Computed values

Formula  Space group  System  Theory  Theoretical band-gap energy [eV]  experiment
BaSe<sub>3</sub>(001) surface  Cmcm  film thickness 8.8 Å  HSE06  1.50  bulk BaSe3 (P-421m): band gap = 1.6 eV (powder, optical absorption edge)
AuAg5  P4/mmm  (110) surface, 6.1 Å film  PBEsol  0.00  -
Ta<sub>5</sub>Mo<sub>4</sub>(110) surface  I4/mmm  film thickness 6.8 Å  r2SCAN+SOC  0.00  -
Rb5Au3O2  Pbam  -  PBEsol  0.76  -
Cu<sub>2</sub>CdSiS<sub>2</sub>Se<sub>2</sub>(110) surface  Fmm2  film thickness 8.3 Å  HSE06  1.22  -
BaNiAuP  P4/nmm  -  HSE06  0.00  -
Pt2NiZn  I4/mmm  (100) surface, 7.8 Å film  HSE06  0.00  -
Y<sub>6</sub>BiSe<sub>5</sub>(010) surface  C2/m  film thickness 18.4 Å  HISS  0.00  -
ZrSnSe<sub>4</sub>  Cmc2<sub>1</sub>  -  HSE12s  1.02  -
VNICl<sub>3</sub>  P-1  -  HSE06+D3  2.41  -
Ge<sub>8</sub>SeS<sub>3</sub>Te<sub>4</sub>  -  2D sheet  HSE12  1.11  -
Ta<sub>2</sub>TiSiC<sub>4</sub>  P3m1  -  HISS  0.00  -
NiAgCu2In2  P3m1  (11-20) surface, 8.8 Å film  HISS  0.00  -
MgYAl(10-10) surface  P-62m  film thickness 6.3 Å  HSE12s  0.00  -
AuAgCuIn(11-20) surface  P3m1  film thickness 4.5 Å  HSE06  0.00  -
ScPtPdZn(100) surface  I-4m2  film thickness 4.1 Å  PBEsol  0.00  -
Ti<sub>2</sub>TaNbC<sub>3</sub>(11-20) surface  R3m  film thickness 6.2 Å  HSE06  0.00  -
9R Li  R-3m  (0001) surface, 7.4 Å film  HSE06  0.00  bulk Li (R-3m): band gap = 0 eV (a metal, no gap)
Cd<sub>3</sub>Zn<sub>3</sub>S<sub>4</sub>Se<sub>2</sub>(100) surface  C2  film thickness 12.1 Å  HSE12  3.05  -
LaNiCuSi<sub>2</sub>  I-4m2  -  r2SCAN+SOC  0.00  -
NaMnCl<sub>3</sub>(10-11) surface  R-3  film thickness 10.8 Å  HSE03  4.63  -
MgPb2Sn2S5  R3m  (11-20) surface, 8.0 Å film  HSE06  2.12  -
Mg<sub>2</sub>Y<sub>3</sub>Sc  -  (101) surface slab, ~14 Å slab cut parallel to the {301} planes of the tetragonal parent structure  BEEF-vdW  0.00  -
Ca<sub>4</sub>RhAu<sub>3</sub>  R-3m  -  HSE06  0.00  -
Y<sub>4</sub>PoTe<sub>3</sub>  Pm-3m  -  HSE06  0.00  -
Cu<sub>2</sub>MoSe<sub>4</sub>  I-42m  2D sheet, 2-layer slab  HSE12s  1.62  -
Bi<sub>2</sub>O<sub>3</sub>(010) surface  Pbcn  film thickness 5.2 Å  r²SCAN  3.37  bulk Bi2O3 (α, monoclinic, P21/c): band gap = 2.85 eV
Ta<sub>3</sub>Mo(100) surface  Pmma  film thickness 9.2 Å  r²SCAN  0.00  -
Mg<sub>2</sub>Pd<sub>4</sub>Sn<sub>3</sub>  -  (001) surface slab, ~9 Å slab cut parallel to {0001} of the hexagonal parent structure, with Pb occupying the outermost Sn sites  HSE12s  0.00  -
VMo4  C2/m  (100) surface, 6.3 Å film  HISS  0.00  -
Zr<sub>3</sub>ScIr<sub>6</sub>In<sub>4</sub>  Pm  -  HSE06  0.00  -
TiVAs  P4/nmm  -  HSE06  0.00  -